First-principles data

InAlSn4P2 in P-6m2 by PET-MAD-S 1.6 (machine-learned potential) → volume per atom 24.1 Å³ per atom
bcc Ba by DFT-LDA → volume per atom 53.5 Å³ per atom [lab value: volume = 62.50 Å³/atom (5 K, diffraction)]
MgCdSSe in P3m1 by r2SCAN+D3(BJ)-ATM → volume per atom 25.4 Å³ per atom
Tl2Ga2SeS3 in Pma2 by GGA-PBEsol → volume per atom 23.5 Å³ per atom
FeO in P42/mmc by GGA-PBE (remark: not the ground state) → volume per atom 10.2 Å³ per atom [lab value: FeO (R-3m): volume = 10.07 Å³/atom (8 K, diffraction)]
WGeSi in I4mm by r2SCAN+D3(BJ)-ATM → volume per atom 14.1 Å³ per atom
Si2GeN4 in P1 by PET-OMat-S (machine-learned potential) → volume per atom 11.3 Å³ per atom
rock-salt TiC by GGA-PBE → volume per atom 10.2 Å³ per atom [lab value: volume = 10.13 Å³/atom (diffraction)]
NaCl-type SrS by PET-MAD-S 1.6 (machine-learned potential) → volume per atom 27.7 Å³ per atom [lab value: volume = 27.26 Å³/atom (diffraction)]
GeTiO3 in R-3 by GGA-PBE → volume per atom 15.7 Å³ per atom
TiNbFe4 in P63mc by DFT-LDA → volume per atom 11.7 Å³ per atom
In4NPAs2 in Cm by PET-OMat-S (machine-learned potential) → volume per atom 24.9 Å³ per atom
wurtzite AlP in P63mc by GGA-PBEsol → volume per atom 20.4 Å³ per atom
cubic CsCdCl3 in Pm-3m by GGA-PBEsol → volume per atom 28.3 Å³ per atom [lab value: volume = 28.12 Å³/atom (diffraction)]
HfSnW2O10 in Pm by GGA-PBEsol → volume per atom 12.8 Å³ per atom
tetragonal IrV by GGA-PBEsol → volume per atom 13.5 Å³ per atom [lab value: volume = 14.00 Å³/atom (diffraction)]
InAlP2 in Cm by GGA-PBE → volume per atom 23.4 Å³ per atom
CoNiAl2 in P4/mmm by EAM (force field) → volume per atom 11.6 Å³ per atom
Cu3AgBr4 in P-43m by r2SCAN+D4 → volume per atom 24.0 Å³ per atom
In8N2SbPAs4 in P1 by GGA-PBEsol → volume per atom 24.8 Å³ per atom
Ba2ZrTiO6 in P4/mmm by GGA-PBEsol → volume per atom 13.7 Å³ per atom
La2SO6 in C2/c by GGA-PBEsol → volume per atom 13.4 Å³ per atom
IrNiCuAl3 in P4mm by GGA-PBE → volume per atom 13.1 Å³ per atom
Ga3P2As in Cmc21 by GGA-PBEsol → volume per atom 20.9 Å³ per atom